* Ir5Ru3 (Amm2), (001) in-plane biaxial strain of +1.2%: r2SCAN longest distance from Ir to its first shell of neighbours 2.770 Å, strain normal to the (001) plane -0.827 %
* Nb2TaN3 (P-6m2): PET-OMat-S (machine-learned potential) volume 11.1 Å³/atom
* GeSb2Se4, sheet: HSE06@PBE (remark: doubtful) electron affinity 4.58 eV
* Mn4CdS5 (R-3m), (0001) in-plane biaxial strain of +0.75%: PW91 net moment 1.77 μB/atom
* PdSr2O3 (Immm), (001) in-plane biaxial strain of +2.4%: r2SCAN volume 15.7 Å³/atom; vs observed: unstrained PdSr2O3 (Immm): volume = 15.10 Å³/atom (diffraction)
* Fe2BaO4 (P6_322): PBE computed band gap 1.90 eV
* TaScLa2O7 (Cmmm): HSE06 computed smallest direct gap 4.280 eV
* GaCsS2-mC16, +1% uniaxial deformation along [010], cell otherwise fixed: rev-vdW-DF2 computed band gap 2.80 eV